Simulation summary

crystal	space group	functional	volume [Å³ per atom]	observed
elpasolite dipotassium sodium hexafluoroaluminate	-	r2SCAN+rVV10	13	volume 13.36 Å³/atom (diffraction)
cesium sodium bismuth chloride (Cs2NaBiCl6)	P-3m1	r2SCAN+rVV10	31	Cs2NaBiCl6 (Fm-3m): volume 31.87 Å³/atom (298 K, diffraction)
lithium iodide (LiI)	P6_3mc	r2SCAN+rVV10	32	LiI (Fm-3m): volume 27.00 Å³/atom (diffraction)
Nb10Ba3O20	P2/m	r2SCAN meta-GGA	13	-
Hf2GeO6	Imm2	r2SCAN meta-GGA	11	-
barium titanium selenide (BaTiSe3)	Cmc2_1	r2SCAN+rVV10	26	-
CdNa2GeO4	Pmn2_1	r2SCAN meta-GGA	14	-
InCaN	P4/nmm	r2SCAN+rVV10	18	-
K2NaBF6	Fm-3m	HSE06 hybrid DFT	12	-
Bi4Cl3F	Cm	r2SCAN+D4	31	-
AuAgMn3	P4/nmm	r2SCAN meta-GGA	16	-
IrCe2N3	Immm	r2SCAN meta-GGA	14	-
Ge3TeI2Br2	P-3m1	r2SCAN+rVV10	31	-
ZnHfP2	P3m1	HSE06 hybrid DFT	20	-
La6RuPt	P21/m	DFT (PBEsol)	30	-
Al3Au2CuHf3	P-62m	r2SCAN meta-GGA	17	-
B2 ruthenium monosilicide	-	DFT (PBE)	13	-
BeScC	P-6m2	DFT (PBEsol)	10	-
TlCsPo4	P4/mmm	r2SCAN+rVV10	43	-
Hf2ZnN	Cmcm	r2SCAN meta-GGA	15	-
silver monoxide (AgO)	C2/c	r2SCAN+rVV10	13	AgO (P21/c): volume 13.33 Å³/atom (diffraction)
HfBe12	I4/mmm	r2SCAN meta-GGA	9	-
PbCa3N	Pm-3m	r2SCAN meta-GGA	24	-
Bi2GeTe4	R-3m	r2SCAN+rVV10	32	volume 29.61 Å³/atom (diffraction)